{"formula": "Hf3FeCo2Pt6", "sg": "C2/m, No. 12", "xc": "rev-vdW-DF2", "density of states within about 0.4 eV of the Fermi level [states/eV per atom]": 0.630, "spin polarisation near the Fermi level [%]": -68.20, "largest spin moment on one atom [μB]": 2.211}
{"formula": "BS", "sg": "Fmm2", "xc": "rev-vdW-DF2", "volume [Å³/atom]": 14}
{"formula": "ZnTiIrGa", "sg": "F-43m, No. 216", "xc": "TM", "volume [Å³/atom]": 14}
{"formula": "AgGa2AsSe2", "sg": "I-4m2", "xc": "r²SCAN", "volume [Å³/atom]": 24}
{"formula": "NaSr2LaS4", "sg": "P2/m", "xc": "r²SCAN", "mean electron effective mass [m_e]": 0.52}
{"formula": "Ta5Cr", "sg": "C2/m, No. 12", "xc": "PET-OMat-S (machine-learned potential)", "bulk modulus [GPa]": 193}
{"formula": "SnVGe2", "sg": "Pmc21", "case": "on the lattice of SnSiGe2", "xc": "MGGAC", "net magnetic moment [μB/atom]": 0.5}
{"formula": "Ir3Ga2Al", "sg": "P4/mmm, No. 123", "xc": "r²SCAN", "lattice constant a [Å]": 3.014, "lattice constant c [Å]": 9.051, "density [g/cm³]": 15.01, "mean distance to the nearest neighbour [Å]": 2.608, "shortest distance from Ir to its first shell of neighbours [Å]": 2.599, "longest distance from Ir to its first shell of neighbours [Å]": 2.617}
{"formula": "Nb2RuCo", "sg": "P4/mmm, No. 123", "xc": "r²SCAN", "volume [Å³/atom]": 15}
{"formula": "CaO2", "sg": "Pna21, No. 33", "case": "-3% equibiaxial strain in (001)", "xc": "PET-OMat-S+D3(BJ) (machine-learned potential)", "energy relative to the unstrained cell [meV/atom]": 12.33, "mean in-plane stress, positive in tension [GPa]": -5.304}
{"formula": "Ga2AlP2Bi", "sg": "Imm2", "xc": "PBEsol", "formation energy [eV/atom]": -0.2}
{"formula": "SrTiN2", "sg": "P4/nmm, No. 129", "xc": "GW (G₀W₀@PBE)", "calculated band gap [eV]": 2.0, "experimental value": "band gap 1.63 eV (polycrystal, optical absorption edge)"}
{"formula": "Ag2Au2SnPbO4", "sg": "C2, No. 5", "xc": "LAK", "remark": "doubtful: it includes the strain energy of another functional's geometry", "energy of mixing from AgAuPbO2 and AgAuSnO2 in the C2/c structure [meV/atom]": -3.983}
{"formula": "Sr3CaS3O", "sg": "P4/mmm, No. 123", "xc": "HSE06", "formation energy [eV/atom]": -2.3}
{"formula": "Ru2Co2Ni", "sg": "P2/m, No. 10", "xc": "MACE-MPA-0 (machine-learned potential)", "shear modulus (Hill average) [GPa]": 129.4, "Young's modulus (Hill average) [GPa]": 327.9, "highest zone-centre vibration of the computed cell [cm⁻¹]": 253.8, "energy of mixing from Ru2Co3 and Ru2Ni3 in the R-3m structure [meV/atom]": 0.669, "Poisson's ratio (Hill average)": 0.267, "longitudinal speed of sound in a polycrystal [km/s]": 6.342}
{"formula": "ordered Ga0.8In0.2As", "sg": "I-4m2, No. 119", "xc": "r²SCAN", "lowest optical phonon at the zone centre (negative if imaginary) [cm⁻¹]": 51.89}
{"formula": "Na4Au2PBi", "sg": "Amm2, No. 38", "xc": "r²SCAN", "formation energy [eV/atom]": -0.5}
{"formula": "Na2TlPO4", "sg": "I-42m, No. 121", "xc": "SevenNet-l3i5+D3(BJ) (machine-learned potential)", "volume [Å³/atom]": 15}
{"formula": "ZrTiSi", "sg": "Fmmm, No. 69", "xc": "PBEsol", "density of states within about 0.2 eV of the Fermi level [states/eV per atom]": 0.694, "shear modulus (Hill average) [GPa]": 95.36, "Young's modulus (Hill average) [GPa]": 231.7, "Drude plasma energy (mean over directions) [eV]": 3.189, "resistivity times mean free path, ρλ (mean over directions) [10⁻¹⁶ Ω m²]": 16.49, "Poisson's ratio (Hill average)": 0.215}
{"formula": "Mo4CuPt3", "sg": "Amm2", "xc": "PBEsol", "formation energy [eV/atom]": -0.2}
{"formula": "rock-salt ZnO", "sg": "Fm-3m, No. 225", "xc": "PBEsol on HSE06 bands + SOC", "electron mobility at 300 K (mean over directions) [cm²/(V s)]": 400.4, "electron mobility at 300 K (along the stress) [cm²/(V s)]": 400.4, "electron mobility at 300 K (across the stress, on average) [cm²/(V s)]": 400.4, "experimental value": "ZnO (phase not stated): electron mobility 183 cm²/(V s) (single crystal, 2e+18 carriers per cm³, 298 K, Hall mobility, n-type, gas-phase grown)"}
{"formula": "corundum-type Mn2O3", "xc": "r²SCAN", "density of states within about 0.2 eV of the Fermi level [states/eV per atom]": 0.345, "spin polarisation near the Fermi level [%]": 100, "largest spin moment on one atom [μB]": 3.648, "experimental value": "Mn2O3 (Pbca): ordered moment 4.2 μB (for Mn, 2 K, neutron powder diffraction)"}
{"formula": "ScLaYAg", "sg": "P4mm, No. 99", "xc": "optPBE-vdW", "remark": "without LO-TO splitting", "highest zone-center phonon frequency [cm-1]": 157}
{"formula": "ordered Cd0.5Zn0.5Se0.75Te0.25", "sg": "Pm, No. 6", "xc": "r²SCAN", "mean electron effective mass [m_e]": 0.11}